Comparing methods with experiment: volume

Dy3GaO6 (Cmc21): calculated: r2SCAN0 13.03 Å³/atom; PBE 13.54 Å³/atom; r2SCAN 13.19 Å³/atom; r2SCAN+rVV10 13.06 Å³/atom; HSE06 13.2 Å³/atom | experiment: 13.43 Å³/atom (diffraction)
m-GaTe: calculated: r2SCAN 32.14 Å³/atom; PBEsol+D3(BJ) 27.94 Å³/atom; PBEsol 29.87 Å³/atom; LDA 28.38 Å³/atom; PBE0 33.31 Å³/atom; HSEsol 30.2 Å³/atom; BEEF-vdW 34.35 Å³/atom; PET-MAD-S 1.6+D3(BJ) (machine-learned potential) 30.32 Å³/atom | experiment: 29.94 Å³/atom (diffraction)
Dy6FeSb2 (P-62m): calculated: r2SCAN+rVV10 26.52 Å³/atom | experiment: 26.45 Å³/atom (diffraction)
C8H6N2O2 (P-1): calculated: r2SCAN+rVV10 9.61 Å³/atom | experiment: 10.51 Å³/atom (293 K, diffraction)
Rb3MnF7 (P4/mbm): calculated: PBE+U 18.37 Å³/atom; HSE06 17.81 Å³/atom; r2SCAN+U 17.06 Å³/atom | experiment: 17.35 Å³/atom (diffraction)
CsCuUSe3 (Cmcm): calculated: LDA 26.74 Å³/atom; PBEsol 27.92 Å³/atom; SevenNet-l3i5 (machine-learned potential) 30.16 Å³/atom; r2SCAN+rVV10 28.93 Å³/atom | experiment: 29.22 Å³/atom (153 K, diffraction)
C4H8F4O2Te (C2/c): calculated: r2SCAN+rVV10 9.36 Å³/atom | experiment: 9.97 Å³/atom (100 K, diffraction)
Al (Fm-3m): calculated: LDA 15.8 Å³/atom; vdW-DF3-opt2 16.39 Å³/atom; HSE06 16.27 Å³/atom; r2SCAN 15.91 Å³/atom; PBE0 16.15 Å³/atom; vdW-DF-C09 16.38 Å³/atom; TPSS 16.11 Å³/atom; PBE 16.47 Å³/atom | experiment: 16.41 Å³/atom (diffraction); 16.60 Å³/atom (diffraction)
CsTc(O2)2NCl (P212121): calculated: r2SCAN 19.72 Å³/atom | experiment: 19.44 Å³/atom (diffraction)
α-VO(HPO4)·2H2O: calculated: r2SCAN+U+rVV10 8.96 Å³/atom | experiment: 9.49 Å³/atom (293 K, diffraction); 9.51 Å³/atom (diffraction)
PrCd3P3 (P63/mmc): calculated: r2SCAN+rVV10 23.79 Å³/atom; HSE06 24.15 Å³/atom; r2SCAN 24.15 Å³/atom | experiment: 23.51 Å³/atom (diffraction)
BaNdGaO4 (P212121): calculated: HSE06 14.79 Å³/atom; r2SCAN 14.8 Å³/atom; r2SCAN+rVV10 14.6 Å³/atom; HSEsol 14.33 Å³/atom; r2SCAN+U 14.8 Å³/atom | experiment: 14.85 Å³/atom (diffraction)
rock-salt KCl (Fm-3m): calculated: HSE06 31.91 Å³/atom; LDA 28.05 Å³/atom; PBEsol 30.47 Å³/atom; r2SCAN 31.09 Å³/atom; vdW-DF2 31.62 Å³/atom; PBE0 31.86 Å³/atom; PET-OMat-S (machine-learned potential) 32.55 Å³/atom; PBE 32.46 Å³/atom | experiment: 31.08 Å³/atom (298 K, diffraction); 30.94 Å³/atom (diffraction)
C18H6F18N2 (P-1): calculated: r2SCAN+rVV10 10.36 Å³/atom | experiment: 11.07 Å³/atom (100 K, diffraction)
Cs2P3 (Fmmm): calculated: PET-OMat-S (machine-learned potential) 37.61 Å³/atom; HSE06 36.63 Å³/atom; LAK 36.66 Å³/atom; AM05 36.1 Å³/atom; PBEsol 34.68 Å³/atom; r2SCAN 36.33 Å³/atom; r2SCAN+rVV10 35.01 Å³/atom; PBE 37.28 Å³/atom | experiment: 35.29 Å³/atom (diffraction)
NiAs-type NiTe (P63/mmc): calculated: optB88-vdW 18.79 Å³/atom; HSE06 17.9 Å³/atom; LDA 17.53 Å³/atom; r2SCAN 18.26 Å³/atom; PBE 18.6 Å³/atom; WC 18.23 Å³/atom; LAK 19.33 Å³/atom; PBEsol 17.69 Å³/atom | experiment: 18.45 Å³/atom (diffraction); 18.15 Å³/atom (diffraction)